DFT results

According to GFN1-xTB (tight binding), spinel CdGa2O4 (Fd-3m, cubic) (+1% (001) biaxial strain) has a mean atomic volume of 12.4 Å³ per atom.
At the PBE+D3(BJ) level, CaCu2O8Sb2Sr2 (I4/mmm, tetragonal) shows a lowest optical phonon frequency at Γ (imaginary shown as negative) of -289.6 1/cm.
According to WC, MgSe3Zn2 (Imm2, orthorhombic) (+4.5% [001] uniaxial strain, lateral dimensions fixed) has an electron effective mass of 0.12 mₑ.
At the PBE level, Rb2Sn2Cl3I3 (Pmmm) (at 1 GPa) shows a mean atomic volume of 40.2 Å³ per atom.
According to r²SCAN, HfTi2Nb2N5 (R3m) (-3% uniaxial strain along [11-20]) has a mean atomic volume of 10.3 Å³ per atom.
According to PET-OMat-S (machine-learned potential), AgAl4Au (Cccm, orthorhombic) has a heat of formation of -0.09 eV atom⁻¹.
At the r²SCAN level, fcc Mg shows an electronic DOS in a window of about ±0.2 eV centered on the Fermi energy of 0.426 states/eV per atom, a mean carrier speed at the Fermi energy of 11.79 10⁵ m/s, a modulus of rigidity (Hill average) of 16.36 GPa, a VRH Young's modulus of 43.13 GPa, an elastic stiffness constant C11 of 48.19 GPa and an elastic stiffness constant C12 of 35.20 GPa. In experiments on Mg (P63/mmc), the Young's modulus is 45 GPa (soft). In experiments on Mg (hcp, P63/mmc), the shear modulus is 17 GPa.
According to revPBE, delafossite AlAuO2 (R-3m, rhombohedral) has an electron effective mass of 0.52 mₑ.
At the SevenNet-0+D3(BJ) (machine-learned potential) level, pilsenite (Bi4Te3) (-1.5% (0001) biaxial strain) shows a mean atomic volume of 33.6 Å³ per atom. Experiment gives unstrained Bi4Te3 (R-3m) a volume of 34.22 Å³/atom (diffraction).
At the PBEsol level, Ti2PdNiSi4 (Pm) shows a smallest first-neighbour distance of silicon of 2.362 Å and a longest Si–neighbour distance in the first coordination sphere of 2.913 Å.
According to r²SCAN, Ni3Si (Pm-3m) (at 10 GPa) (remark: doubtful) has an electronic DOS in a window of about ±0.2 eV centered on the Fermi energy of 0.440 states/eV per atom.
According to PBEsol, hexagonal ReB2 (P63/mmc) (-2% uniaxial strain along [1-100]) has a mean atomic volume of 8.9 Å³ per atom. In experiments on unstrained ReB2 (P63/mmc), the volume is 9.08 Å³/atom (diffraction).
At the PBE level, ErZn5 (P6/mmm, hexagonal) shows a mean atomic volume of 17.5 Å³ per atom. As measured, it has a volume of 17.54 Å³/atom (diffraction).
According to LDA (VWN), Ti5Ga4 (P63/mcm) (+3% uniaxial strain along [0001]) has an electronic DOS in a window of about ±0.4 eV centered on the Fermi energy of 1.121 states/eV per atom.
According to PBEsol, C5MoTa4 (R-3m, rhombohedral) (-1.5% (10-10) biaxial strain) has an electronic DOS in a window of about ±0.2 eV centered on the Fermi energy of 0.357 states/eV per atom, a strain-induced change in total energy of 11.02 meV/atom and a direction-averaged in-plane stress σ_ip (positive for tension) of -10.92 GPa.
At the HSE06@PBE level, monoclinic GaInO3 (C2/m, monoclinic) shows a computed minimum direct band gap of 2.771 eV. In experiments on GaInO3 (C2/m), the band gap is 3.3 eV (β-Ga2O3 type, approximate).